r2SCAN predicts that tetragonal CrMoO$_{8}$Sm$_{2}$ (I-4m2) (uniaxial strain ε = +3% along [001]) has a density of states within about 0.4 eV of the Fermi level of 0.629 states/eV per atom, a spin polarisation near the Fermi level of 98.39 % and a largest spin moment on one atom of 5.099 μB.
MACE-MPA-0 (machine-learned potential) predicts that tetragonal AgGePd$_{2}$ (P4/mmm) has a formation energy of -0.23 eV/atom.
optB88-vdW gives CdTeSe2 (C2/m) (remark: doubtful) a mean Fermi velocity of 4.078 10⁵ m/s.
PBEsol gives monoclinic Fe$_{10}$GeSn (C2/m) a formation energy of -0.03 eV/atom.
MACE-MPA-0 (machine-learned potential) predicts that CoRuCu16 (C2/m) has a formation energy of 0.10 eV/atom.
HISS gives tetragonal Hf$_{5}$Ru$_{3}$ (P4/mmm) a lowest optical phonon at the zone centre (negative if imaginary) of 55.53 cm⁻¹.
HSE06 gives In2AlP2As (Cm) a volume of 24.6 Å³/atom.
r2SCAN gives orthorhombic O$_{5}$V$_{2}$ (Pbam) a computed smallest direct gap of 1.583 eV. Measurements on O5V2 (Pmmn) find a smallest direct gap of 2.3 eV (powder, diffuse reflectance).